Simulation summary

crystal; symmetry; case; method; remark; result; lab value
tetragonal PtPdCu6; P4/mmm, No. 123; -; r2SCAN; -; computed band gap 0.00 eV; -
rhombohedral ordered Sr0.5Ca0.5O; R-3m, No. 166; -; r2SCAN; -; hole mass (harmonic mean over directions) 0.881 m_e; -
hexagonal BN; P-6m2, No. 187; at p = 3 GPa; LDA; -; volume 8.1 Å³ per atom; BN (F-43m) at ambient pressure: volume 5.91 Å³/atom (diffraction)
tetragonal ZrHfZn; I4mm, No. 107; -; HSE06; without LO-TO splitting; top optical phonon 194 cm⁻¹; -